Calculated properties

Task: estimate the GFN1-xTB (tight binding) result for WNbS2Se2 (space group P-6m2).
Answer: volume 17.4 Å³ per atom

Q: What does r²SCAN give for HgCdSeTe (space group Pmm2) (biaxially strained by -3% in the (010) plane)?
A: The volume is 31.3 Å³ per atom.

Q: What does rev-vdW-DF2 give for SnSi3C2Ge2 (space group P3m1)?
A: The volume is 16.2 Å³ per atom.

Task: estimate the PBEsol result for LaTiO2Te (space group P4/mmm).
Answer: volume 18.2 Å³ per atom

Task: estimate the AM05 result for rock-salt InN (space group Fm-3m).
Answer: volume 12.6 Å³ per atom
Measurements on InN (P63mc) find a volume of 15.39 Å³/atom (diffraction).

Task: estimate the MACE-MPA-0 (machine-learned potential) result for Ti8C5 (space group R-3m) (-2.25% biaxial strain in the (0001) plane).
Answer: volume 12.0 Å³ per atom

Q: What does PET-OMat-S (machine-learned potential) give for GeMo3C3Sn (space group P3m1) (at 20 GPa)?
A: The volume is 13.9 Å³ per atom.

Q: What does MACE-MPA-0 (machine-learned potential) give for CdIn2SiO6 (space group P4/mmm) (at 8 GPa)?
A: The volume is 11.6 Å³ per atom.

Q: What does MACE-MPA-0 (machine-learned potential) give for FeB-type YNi (biaxially strained by +0.8% in the (001) plane)?
A: The volume is 20.4 Å³ per atom.
As measured, unstrained YNi (Pnma) has a volume of 20.34 Å³/atom (diffraction).

Task: estimate the WC result for Hg3Se2Te (space group P-3m1).
Answer: volume 23.6 Å³ per atom

Task: estimate the PBE result for ordered Sc0.6In0.4N (space group R-3m) (biaxially strained by -0.75% in the (0001) plane).
Answer: volume 12.0 Å³ per atom

Task: estimate the rigid-ion Morse (force field) result for hexagonal BTO (uniaxial strain ε = -1% along [0001]).
Answer: volume 13.2 Å³ per atom
As measured, unstrained BaTiO3 (P63/mmc) has a volume of 13.21 Å³/atom (296 K, diffraction).

Task: estimate the LAK result for ordered GaP0.5Sb0.5 (space group P-4m2) (biaxially strained by +1.5% in the (001) plane) (remark: doubtful: the cell may not be fully relaxed).
Answer: volume 26.0 Å³ per atom

Q: What does r²SCAN give for ordered Sn0.375Si0.125Ge0.5 (space group R3) (biaxially strained by +1% in the (0001) plane)?
A: The volume is 24.9 Å³ per atom.

Task: estimate the r²SCAN result for Sn2Mg3As2O2 (space group I4/mmm).
Answer: volume 17.8 Å³ per atom

Q: What does PET-OMat-S (machine-learned potential) give for Zr3Si3N8 (space group R-3m)?
A: The volume is 11.2 Å³ per atom.